Computed values

According to PBE0@PBE, the (001) surface of HfO2 [Pbca] (5.1 Å film) has a computed bandgap energy of 5.7 eV. Experimentally, bulk HfO2 (amorphous) has a band gap of 5.7 eV (electron energy loss spectroscopy). At the LAK level, Bi2Sb2SeSTe4 [Cm] shows a directionally averaged hole effective mass (harmonic mean) of 0.427 mₑ. At the PBE level, TiVSi4 [P2_1/m] shows a lattice parameter a of 6.866 Å, a cell parameter along the b axis of 3.570 Å, a lattice parameter c of 6.985 Å, a theoretical density of 4.234 g/cm3, a mean nearest-neighbour distance of 2.486 Å and a β (conventional cell) of 104.7 degrees. At the HSE06@PBE level, a two-dimensional structure of BiSbTe3 [P2/m] (N = 2 layers) shows a computed bandgap energy of 0.7 eV. According to PBE, Na2NiCl4 [Pbam] has an electron effective mass m* of 2.62 mₑ. According to PBEsol, Cl(O) (next to 1 Ta and 2 W) in TaWO4 [Cmmm] (with 25% chlorine) has a lattice parameter a of 6.966 Å, a cell parameter along the b axis of 8.035 Å, a lattice parameter c of 2.805 Å, a ⟨d⟩ from the doped site to its 3 NNs of 2.476 Å and a relative change in volume per atom of 15.23 %. At the WC level, H(i)× in S-phase MgCuAl2 (32-atom supercell, referenced to the pure elements) (remark: doubtful: it includes the strain energy of another functional's geometry) shows a formation energy of 0.4 eV. At the LDA level, SrInAs [P3m1] (remark: doubtful: it includes the strain energy of another functional's geometry) shows an E_f of -0.7 eV atom⁻¹. At the SCAN level, a neutral Al vacancy in A15 Nb3Al [Pm-3n] (32-atom cell) shows a near-Fermi-level density of states (DOS, window half-width ≈ 0.4 eV) of 1.218 states/eV per atom. At the revPBE level, a sheet of orthorhombic GeS [Pnma] (3 layers) shows an ionization potential of 4.8 eV. Measurements on GeS (orthorhombic (GeS-type, Pnma)) find an ionisation energy of 5.7 eV (photoemission). At the PBEsol level, the (110) surface of Ni2Cu3 [I4/mmm] (5.3 Å film) shows a mean nearest-neighbour distance of 2.449 Å, a film thickness t from the outermost nuclear positions of 3.520 Å and a shortest nearest-neighbor distance of 2.430 Å. According to PBE, Zn substituting for Co in RhCoAl2 [P4/mmm] (25% Zn) has a near-Fermi-level density of states (DOS, window half-width ≈ 0.4 eV) of 0.425 states/eV per atom, a spin polarisation near the Fermi level of 6.96 %, a net spin magnetisation per cell of 1.47 μ_B and a largest local spin magnetic moment μ_spin of 0.514 μ_B. According to LDA, the (10-10) facet of WMo2 [P-3m1] (film 3.8 angstroms in thickness) has a near-Fermi-level density of states (DOS, window half-width ≈ 0.2 eV) of 1.109 states/eV per atom. According to PET-OMAD-S (machine-learned potential), Pd2Pt2Cd8MgZn3 [Fmm2] has an E_f of -0.2 eV atom⁻¹. At the PBEsol level, In2Ga2AlP5 [R3m] shows a computed bandgap energy of 0.9 eV. According to revPBE, rhombohedral Ca3SiO5 has a computed largest gap near EF of 3.695 eV and a computed occupied-unoccupied gap of 3.695 eV.